At the HISS level, SnSbAsO6 (P312, no. 149) shows a lowest q = 0 optical phonon frequency ν_opt (minus sign if imaginary) of 27.04 cm-1.
At the HSE06 hybrid DFT level, Mn3Sn2Al (Cmmm) (remark: not the ground state) shows a theoretical energy gap of 0.00 eV.
At the r2SCAN meta-GGA level, zinc-blende ZnS (F-43m) shows a unit-cell edge length a of 5.387 Å, a D_calc of 4.141 g/cm^3, a mean nearest-neighbor separation of 2.333 Å, a d_min(S–first shell) of 2.333 Å and a longest S bond length in the first coordination shell of 2.333 Å. Experiment gives it a = 5.41 Å (quoted from Landolt-Börnstein) and a density of 4.09 g/cm³ (β, 300 K).
At the DFT-LDA level, TaNaF6 (Fm-3m, no. 225) shows a volume per atom of 17.3 Å3/atom.
According to r2SCAN meta-GGA, Hf2N (P-3m1) has an in-plane ρλ product of 12.46 10⁻¹⁶ Ω m² and a ρ_0λ along c of 10.94 10⁻¹⁶ Ω m².
According to r2SCAN meta-GGA, Cu2VTe2S2 (Cmm2) has a density of states within about 0.4 eV of the Fermi energy of 0.478 states/eV per atom.
According to GGA-PBEsol, ZrAs (R3m, no. 160) (remark: doubtful) has a phonon contribution to the basal-plane electrical resistivity at 300 K of 36.01 uOhm cm, a c-axis resistivity due to electron-phonon scattering at 300 K of 71.04 uOhm cm, a total EPC strength λ of 0.127 and a 300 K electron mean free path of 11.71 nm. As measured, ZrAs (P63/mmc) has a resistivity of 393 μΩ cm (powder, 300 K, four-lead).
At the HSE06 hybrid DFT level, Al2CuIrAg2 (F222, no. 22) shows a volume per atom of 17.1 Å3/atom.
At the MS2 level, Co2V2SiGe (P-4m2, no. 115) (remark: doubtful: it includes the strain energy of another functional's geometry) shows a mixing enthalpy with respect to F-43m VCoGe and F-43m VCoSi of 0.701 meV/atom.
At the r2SCAN0 level, Mg4Te3O (P-43m, no. 215) shows a volume per atom of 25.9 Å3/atom.
According to rigid-ion Morse (force field), rutile SnO2 (+1.5% biaxial strain in (100), no Poisson relaxation) (remark: without LO-TO splitting) has a highest phonon wavenumber at q = 0 (without LO–TO splitting) of 821 cm-1. Measurements on unstrained SnO2 (rutile, P42/mnm) find a highest zone-centre phonon of 779.5 cm⁻¹ (powder, 80 K, Raman spectroscopy).
At the r2SCAN meta-GGA level, Ti2Ge (I4/mcm, no. 140) shows a ρ_0λ along c of 10.48 10⁻¹⁶ Ω m² and a total energy with respect to the P-62m structure of 60.19 meV/atom.
At the GGA-PBEsol level, Sn2C3Si3 (Cmm2, no. 35) shows a volume per atom of 15.5 Å3/atom.
At the sX-LDA level, γ-Mg2GeO4 shows a theoretical minimum direct band gap of 4.979 eV. When Mg2GeO4 (spinel, Fd-3m) is measured, the optical gap is 5.1 eV (film, spectroscopic ellipsometry).
At the HSE06 hybrid DFT level, Ge2SnN4 (R3m, no. 160) shows a theoretical minimum direct band gap of 2.339 eV.
At the DFT-LDA level, SnV (R-3m, no. 166) shows a volume per atom of 17.1 Å3/atom.